Simulation summary

Within GGA-PBEsol, Ru5NiGe3Si3 in Imm2 (+2.4% [010] uniaxial strain) is found to have a density of states within about 0.4 eV of the Fermi energy of 0.420 states/eV per atom, an energy relative to the unstrained structure of 4.299 meV atom⁻¹ and an applied uniaxial stress (σ > 0 for tension) of 4.389 GPa. W2MoO9 in P-3m1 was studied in GGA-PBE, where its calculated smallest valence-to-conduction band gap at the same k-point equals 0.537 eV. Cu2GaAlO4 in C2/m was studied in r2SCAN meta-GGA, where its cell volume per atom equals 10.4 Å3/atom. CoCu3 in P-6m2 was studied in DFT-LDA, where its density of states within about 0.2 eV of the Fermi energy equals 0.741 states/eV per atom, its mean carrier speed at the Fermi energy equals 3.899 10⁵ m/s, its spin polarisation near the Fermi level equals -52.11 % and its largest atomic spin magnetic moment equals 1.470 Bohr magnetons. An ultrathin sheet of ordered WS1.5Se0.5 (biaxial in-plane strain ε = -2%) was studied in Stillinger-Weber (force field), where its energy relative to the unstrained structure equals 11.58 meV atom⁻¹ and its average in-plane stress (tensile positive) equals -3.346 N/m. In the lab, Ir (Fm-3m) shows a volume of 14.15 Å³/atom (diffraction). Within GGA-PBE, face-centered cubic Ir is found to have a cell volume per atom of 14.5 Å3/atom. Within GW (G0W0 from PBE), In2AlSb3 in P3m1 is found to have a calculated Eg of 0.68 eV. As measured, unstrained SiC (6H, P63mc) has a hole mass of 1 m_e (single overall value). 51R-SiC in R3m (under biaxial strain of +1.5% in the (0001) plane) was studied in GGA-PBE, where its harmonic mean of the directional hole effective masses equals 0.507 m0, its energy relative to the unstrained structure equals 8.167 meV atom⁻¹ and its mean in-plane stress (negative in compression) equals 8.149 GPa. Within r2SCAN meta-GGA, an ultrathin sheet of TaWSe4 is found to have a mean nearest-neighbour distance of 2.552 Å, a geometric thickness (center to center of the outermost atoms) of 3.365 Å, a lattice parameter a of 3.404 Å, a length of lattice vector b of 5.895 Å and an average nearest-neighbor distance at the 6-coordinate Ta site of 2.583 Å. Within GGA-PBEsol, Zr2Nb3C2N3 in R3m ((11-20)-plane biaxial strain: +2%, cell clamped out of plane) is found to have a density of states within about 0.2 eV of the Fermi energy of 0.353 states/eV per atom, an energy relative to the unstrained structure of 18.28 meV atom⁻¹ and a mean in-plane stress (negative in compression) of 12.70 GPa. MnGeVO4 in I212121 was studied in PBE+U, where its largest atomic spin magnetic moment equals 4.610 Bohr magnetons. Within GGA-PBEsol, LiNbCl6 in R-3 (-0.8% [0001] uniaxial strain) is found to have a harmonic mean of the directional hole effective masses of 1.055 m0, an energy relative to the unstrained structure of 0.307 meV atom⁻¹ and an applied uniaxial stress (σ > 0 for tension) of -0.282 GPa.